Simulation summary

compound & symmetry & case & experimental value & theory & volume [Å³/atom] \\
\hline
CuY2ScN & P4/mmm, No. 123 & - & - & PBEsol & 19.1 \\
LuAlCO & R-3m, No. 166 & - & - & SevenNet-l3i5+D3(BJ) (machine-learned potential) & 12.5 \\
TiSe & P63/mmc, No. 194 & uniaxial strain ε = +1% along [0001] & unstrained TiSe (P63/mmc): volume 17.06 Å³/atom (diffraction) & PBEsol+D3(BJ) & 15.8 \\
HfTaNbRu3 & P4mm & - & - & r2SCAN+rVV10 & 16.0 \\